DFT results

Formula & Space group & System & Functional & Volume [Å3/atom] & experiment \\
\hline
MoHfCN & R3m & - & GGA-PBE & 11.2 & - \\
wurtzite InP & - & - & revPBE+D3(BJ) & 25.2 & InP (F-43m): volume 25.03 Å³/atom (diffraction) \\
monoclinic Li$_2$Pt$_7$Pd$_7$ & C2, monoclinic & biaxially strained by +1.5% in the (001) plane & PET-OMat-S (machine-learned potential) & 15.3 & - \\
double perovskite Cs$_2$AgInF$_6$ & - & - & PBE+D3(BJ) & 19.1 & - \\
Y2Re4SiGeC2 & Amm2 & - & GGA-PBEsol & 15.5 & - \\
A15 Nb3Al & Pm-3n & +1% biaxial strain in the (110) plane & GGA-PBEsol & 17.0 & - \\
orthorhombic SnSi$_3$CGe$_3$ & Amm2, orthorhombic & under uniaxial strain of +1% in the [010] direction & GGA-PBEsol & 18.4 & - \\
BiSbSeTe2 & Cm & - & PET-MAD-S 1.6+D3(BJ) (machine-learned potential) & 31.8 & - \\
trigonal ordered MoSe$_{1.25}$Te$_{0.75}$ & P3m1, trigonal & - & PET-OMat-S+D3(BJ) (machine-learned potential) & 21.3 & - \\
tetragonal BaAl$_2$TiO$_6$ & P4/mmm, tetragonal & under 1.5 GPa pressure & PET-OMat-S (machine-learned potential) & 10.5 & - \\
tetragonal AgZn$_2$OH$_3$ & P4/mmm, tetragonal & - & MACE-MPA-0 (machine-learned potential) & 11.7 & - \\
Sn2GeSi & P-4m2 & - & r²SCAN & 27.9 & - \\
rhombohedral Mg$_2$CdZn$_5$Se$_8$ & R3m, rhombohedral & biaxially strained by -1% in the (0001) plane & GGA-PBEsol & 24.2 & - \\
PbSi4CGe4 & R3m & at 2 GPa & PBE+rVV10L & 20.4 & - \\
cubic TlPbI$_3$ & Pm$\bar{3}$m, cubic & under 6 GPa pressure & rVV10 & 40.7 & TlPbI3 (Cmcm) at ambient pressure: volume 40.81 Å³/atom (diffraction) \\
tetragonal TiNbN$_2$ & P4/mmm, tetragonal & - & GGA-PBE & 10.2 & - \\
monoclinic Ge$_2$BiSb$_3$Te$_8$ & Pm, monoclinic & - & rev-vdW-DF2 & 31.5 & - \\
TiMoCN & P3m1 & -0.5% uniaxial strain along [1-100] & AM05 & 10.0 & - \\
L12 NbZn$_3$ & - & - & GGA-PBEsol & 14.6 & volume 15.22 Å³/atom (diffraction) \\
monoclinic TlCu$_7$O$_4$ & P2/m, monoclinic & - & GGA-PBE & 15.1 & - \\
K3ClBr2 & P3m1 & P3m1 order with 12% unlike pairs & GGA-PBEsol & 33.7 & - \\
orthorhombic Ta$_3$Mo$_5$ & Pmmm, orthorhombic & biaxially strained by +1.5% in the (010) plane & PET-MAD-S 1.6 (machine-learned potential) & 16.8 & - \\
hexagonal LaCuPb & P6$_3$/mmc, hexagonal & - & MACE-MPA-0 (machine-learned potential) & 25.7 & - \\
ordered PtS0.5Se0.5Te & P3m1, trigonal & - & optB88-vdW & 22.8 & - \\
NdZn2Si2 & I4/mmm & - & PET-OMat-S (machine-learned potential) & 18.4 & - \\
orthorhombic Ag$_3$Zn$_3$CdSn & Pmm2, orthorhombic & - & GGA-PBEsol & 18.0 & - \\
TaP & I41md & - & PET-MAD-S 1.6+D3(BJ) (machine-learned potential) & 15.4 & - \\
monoclinic In$_4$PAs$_2$Sb & Pm, monoclinic & biaxially strained by -0.75% in the (001) plane & MACE-MPA-0 (machine-learned potential) & 30.1 & - \\
hexagonal Nb$_4$C$_2$PS & P$\bar{6}$m2, hexagonal & biaxially strained by +2.4% in the (0001) plane & SevenNet-l3i5 (machine-learned potential) & 14.2 & - \\
trigonal InGa$_2$SbAs$_2$ & P3m1, trigonal & - & PBE+D3 & 27.5 & - \\
trigonal ordered ZnS$_{0.5}$Se$_{0.5}$ & P3m1, trigonal & biaxially strained by +0.8% in the (0001) plane & GGA-PBEsol & 21.0 & - \\
Sn4Ge4Se7Te & Pm & +3% uniaxial strain along [100] & rVV10 & 28.0 & - \\